Computed values

tetragonal bismuthyl bromide by HSE06 hybrid DFT -> calculated bandgap energy 3.04 eV; vs experimental value: band gap = 2.7 eV (matlockite, approximate value)
chromium thiochloride (CrSCl) (space group #59) by r2SCAN+rVV10 -> enthalpy of formation -1.30 eV atom⁻¹
Pb3TeI3Cl (space group #164), carriers: electrons by PBEsol, with HSE06's band energies -> share of electron resistivity from LA and TA phonon scattering (nearest 5%) 0.0 %, m*_DOS (electrons, HSE06 bands) 0.28 mₑ
LaYCF (space group #160) by r2SCAN meta-GGA -> calculated bandgap energy 0.00 eV
ErB2C2 (space group #127) by r2SCAN meta-GGA -> mass density 7.15 g cm⁻³, energy above the convex hull of competing phases -25 meV/atom, Fermi-level density of states 0.17 per eV per atom
LiCuO2 (space group #12) by an optimally tuned hybrid (PBE-based) -> tuned short-range Hartree–Fock exchange fraction 18.9 %, quadratic spread of the Wannier function used to tune the functional 0.88 Å²
Sc2GeSi2 (space group #59) by r2SCAN, for the best-conducting or the mean polarisation -> first plasmon energy Ep (best-conducting or mean polarisation) 16.60 eV
barium dibromide (BaBr2) (space group #164) by r2SCAN+rVV10 -> enthalpy of formation -2.40 eV atom⁻¹; vs experimental value: BaBr2 (Pnma): formation enthalpy = -174 kcal/mol
LuRu2In (space group #225) by r2SCAN meta-GGA -> bulk elastic modulus 154 GPa
KTl3Ca4F12 (space group Pm) by r2SCAN meta-GGA -> volume per atom 17.1 Å³ per atom
Ba2NF (space group #164) by r2SCAN+rVV10 -> calculated bandgap energy 1.78 eV
MgIn2SnP4 (space group #121) by HSE06 hybrid DFT -> calculated min. direct gap 1.81 eV
NiNbTe2 (space group Pmna) by r2SCAN+rVV10 -> highest nuclear quadrupole resonance frequency of ⁹³Nb 8.00 MHz
LaB2C4 (space group #9) by PBEsol, at 300 K with vibrations -> vibrationally corrected PBEsol equilibrium volume at 300 K 11.94 Å³ per atom
Ti5AlC3H (space group P3m1) by r2SCAN+rVV10 -> mass density 4.32 g cm⁻³, cohesion energy 6.22 eV atom⁻¹, Fermi-level density of states 0.395 per eV per atom
BaBi (space group #221) by r2SCAN+rVV10 -> enthalpy of formation -0.95 eV atom⁻¹
LuAlF6 (space group #149) by r2SCAN meta-GGA -> enthalpy of formation -4.08 eV atom⁻¹
Mo9Al2Si (space group P42/mmc) by time-dependent r2SCAN -> energy loss at the strongest EEL peak by time-dependent density functional theory 22.9 eV
KOH (space group P21/c) by HSE06 hybrid DFT -> clamped-ion dielectric permittivity ε(∞) 2.25, frequency of the softest optical mode at the Brillouin-zone center 78 cm⁻¹, highest phonon frequency at Γ with the non-analytical term correction 3729 cm⁻¹
LiPt2Bi3 (space group #42) by GGA-PBE -> calculated bandgap energy 0.00 eV
LaSb5O12 (space group #166) by r2SCAN meta-GGA -> volume per atom 14.2 Å³ per atom; vs experimental value: volume = 13.96 Å³/atom (293 K, diffraction)
MgNiF4 (space group #65) by r2SCAN meta-GGA -> volume per atom 11.0 Å³ per atom
Pb(NO3)F (space group Amm2), wavelength: 1064 by crystal optics for second-harmonic generation (r2SCAN+rVV10's bands, shifted to HSE06's gap) -> SHG walk-off angle (best PM direction, 1064 nm fundamental) 4.9 °, refractive-index anisotropy at 1064 nm 0.216, shortest phase-matched second-harmonic wavelength 294 nm
Na3PSe2S2 (space group Fmm2) by G₀W₀@r2SCAN -> G0W0-corrected r2SCAN minimum direct band gap 3.50 eV, Eg,dir − Eg (G0W0 on r2SCAN) 0.00 eV
tin difluoride (SnF2) (space group #33) by a learned potential, on a structure that the potential relaxed and DFT didn't -> MLIP-relaxed volume (no DFT relaxation) 16.79 Å³ per atom, energy of formation ΔEf from a machine-learned interatomic potential at the geometry optimized with that potential rather than DFT -2.360 eV atom⁻¹, energy relative to competing phases from a machine-learning potential, on a geometry optimized with the potential but not with DFT 7 meV/atom; vs experimental value: SnF2 (C2/c): formation enthalpy = -672.1 kJ/mol (at 298 K, by solution calorimetry); SnF2 (P212121): volume = 18.11 Å³/atom (diffraction)
CaPb2Cl6 (space group #139) by r2SCAN+rVV10 (remark: without LO-TO splitting) -> ω_max(Γ) 229 cm⁻¹
Sr4Bi2O (space group #107) by r2SCAN+rVV10 -> electron density-of-states effective mass 0.30 mₑ, electron effective mass in the lightest direction 0.19 mₑ, largest principal value of the conduction-band effective mass tensor 0.91 mₑ, vertical energy gap from the conduction band edge to the next band up 0.33 eV, density of states effective mass of holes mdh 0.84 mₑ, smallest principal effective mass of holes 0.28 mₑ
caesium tetrafluoroberyllate (Cs2BeF4) (space group #62) by r2SCAN meta-GGA -> mass density 4.36 g cm⁻³, energy above the convex hull of competing phases -39 meV/atom, cohesion energy 4.55 eV atom⁻¹
CuCo2S4 (space group Fd-3m) by anisotropic Eliashberg theory in r2SCAN -> anisotropic Eliashberg Tc (r2SCAN) 2.1 K; vs experimental value: superconducting temperature = 4.2 K (by resistivity, susceptibility and heat capacity, on a polycrystal)
Li3PdAl (space group #160) by r2SCAN meta-GGA -> enthalpy of formation -0.39 eV atom⁻¹
Na2PdGa (space group #194) by r2SCAN meta-GGA -> enthalpy of formation -0.26 eV atom⁻¹
rhombohedral germanium(II) selenide by r2SCAN+rVV10 -> enthalpy of formation -0.19 eV atom⁻¹; vs experimental value: GeSe (Pnma): formation enthalpy = -50.3 kJ/mol (298.15 K)